First-principles data

crystal & space group & case & theory & remark & result & experiment \\
\hline
KHS & P2$_1$/m & - & DFT-r2SCAN & doubtful & lattice constant a 4.353 Å & a = 4.306, b = 4.91, c = 6.538 Å (4 K, neutron powder diffraction, on the paper's own axes) \\
YCuSnSe2S & Cc & - & DFT-r2SCAN & - & lattice constant a 4.099 Å; lattice constant b 13.19 Å; lattice constant c 10.63 Å; density 5.330 g/cm³; mean distance to the nearest neighbour 2.486 Å; β of the conventional cell 90.05 ° & - \\
ordered AlAs$_{0.2}$Sb$_{0.8}$ & R3m & - & DFT-HSE06 & - & lattice constant a 4.295 Å; lattice constant c 52.64 Å; density 4.128 g/cm³; mean distance to the nearest neighbour 2.605 Å; shortest distance from As to its first shell of neighbours 2.471 Å; longest distance from As to its first shell of neighbours 2.579 Å & - \\
delafossite InAgO$_2$ & R$\bar{3}$m & uniaxial [1$\bar{1}$00] strain of +1.2% & DFT-HSE06 & - & lattice constant a 3.322 Å; lattice constant c 18.85 Å; density 7.098 g/cm³; mean distance to the nearest neighbour 2.107 Å; shortest distance from In to its first shell of neighbours 2.179 Å; longest distance from In to its first shell of neighbours 2.195 Å & unstrained InAgO2 (R-3m): a = 3.277, c = 18.878 Å (diffraction) \\
CuRbO & Cmcm & - & DFT-HSE06 & - & lattice constant a 5.494 Å; lattice constant b 10.44 Å; lattice constant c 5.089 Å; density 3.756 g/cm³; mean distance to the nearest neighbour 2.163 Å; mean distance from Rb to its 2 nearest neighbours 2.850 Å & - \\
Pd$_2$ZrP$_2$ & P$\bar{3}$m1 & - & DFT-r2SCAN & - & lattice constant a 3.900 Å; lattice constant c 6.285 Å; density 7.342 g/cm³; mean distance to the nearest neighbour 2.438 Å & - \\
CuSrGe & P6$_3$/mmc & under biaxial strain of -0.8% in the (11$\bar{2}$0) plane & DFT-r2SCAN & - & lattice constant a 4.147 Å; lattice constant c 9.266 Å; density 5.348 g/cm³; mean distance to the nearest neighbour 2.704 Å; shortest distance from Ge to its first shell of neighbours 2.397 Å; longest distance from Ge to its first shell of neighbours 2.406 Å & - \\
GdSiO & C2/m & - & DFT-PBEsol & - & lattice constant a 6.575 Å; lattice constant b 3.797 Å; lattice constant c 8.621 Å; density 6.424 g/cm³; mean distance to the nearest neighbour 2.306 Å; β of the conventional cell 104.7 ° & - \\
As$_2$Se$_3$ & P$\bar{3}$m1 & - & HSE06+D3 & - & lattice constant a 3.736 Å; lattice constant c 9.595 Å; density 5.538 g/cm³; mean distance to the nearest neighbour 2.631 Å; shortest distance from Se to its first shell of neighbours 2.596 Å; longest distance from Se to its first shell of neighbours 2.774 Å & As2Se3 (monoclinic, P21/c): density 4.85 g/cm³ (single crystal, 293 K) \\
BiCa$_2$SbO$_6$ & R$\bar{3}$ & - & DFT-r2SCAN & - & lattice constant a 5.875 Å; lattice constant c 14.13 Å; density 5.979 g/cm³; mean distance to the nearest neighbour 2.096 Å; mean distance from Ca to its 6 nearest neighbours 2.430 Å & - \\
Pt$_9$TiHf$_2$ & P$\bar{3}$m1 & - & DFT-r2SCAN & - & lattice constant a 5.630 Å; lattice constant c 6.888 Å; density 18.97 g/cm³; mean distance to the nearest neighbour 2.793 Å; shortest distance from Hf to its first shell of neighbours 2.816 Å; longest distance from Hf to its first shell of neighbours 2.829 Å & - \\
GaInZn$_2$Ag$_4$ & Cmmm & uniaxial [001] strain of -0.75% & DFT-r2SCAN & - & lattice constant a 5.838 Å; lattice constant b 7.935 Å; lattice constant c 5.873 Å; density 9.117 g/cm³; mean distance to the nearest neighbour 2.858 Å; shortest distance from Zn to its first shell of neighbours 2.849 Å & - \\